DFT (LDA) gives CdZn₂Te₃ (P3m1) (+2% uniaxial strain along [1-100], other dimensions held) an average electron effective mass of 0.07 mₑ. DFT-r2SCAN gives NiAg₂ (Immm) (remark: doubtful) a DOS within ~0.2 eV of EF of 0.553 states/eV per atom. HSE06@PBE gives Li₈GeO₆ (P6₃cm) a computed minimum vertical band gap of 5.415 eV. DFT-PBE gives Cr₃Nb₂N₅ (R-3m) (at 3 GPa) a net spin moment of 0.6 μ_B/atom. DFT (LDA) gives a 2D form of MoSe₂ a wavenumber of the lowest-lying optical phonon at the Brillouin zone centre (negative if imaginary) of 171.0 cm^-1. DFT-PBE predicts that Nb3Te5Se (Cm) has a calculated density of 7.272 g/cm³, a ⟨dNN⟩ of 2.721 Å, an a-axis lattice constant of 19.80 Å, a lattice parameter b of 3.621 Å, a unit cell dimension c of 6.345 Å and a cell angle beta (conventional cell) of 91.74 degrees. DFT-PBEsol gives ZrSn₃C₄ (P-43m) (+1.5% uniaxial strain along [001], other dimensions held) an average electron effective mass of 0.39 mₑ. When Cd (P63/mmc) is measured, the volume is 21.59 Å³/atom (diffraction). r2SCAN+D3(BJ) predicts that hcp Cd has a cell volume per atom of 21 Å³/atom.